KMgSb (space group P4/nmm) by DFT-PBEsol -> lattice constant a 4.774 Å, lattice constant c 8.168 Å, density 3.304 g/cm³, mean distance to the nearest neighbour 3.133 Å; vs observed: a = 4.812, c = 8.202 Å (diffraction)
In$_3$GaSb$_2$P$_2$ (space group Cmm2), under an applied pressure of 1 GPa by DFT-PBEsol -> lattice constant a 8.506 Å, lattice constant b 8.595 Å, lattice constant c 6.078 Å, density 5.379 g/cm³, mean distance to the nearest neighbour 2.527 Å, shortest distance from Ga to its first shell of neighbours 2.417 Å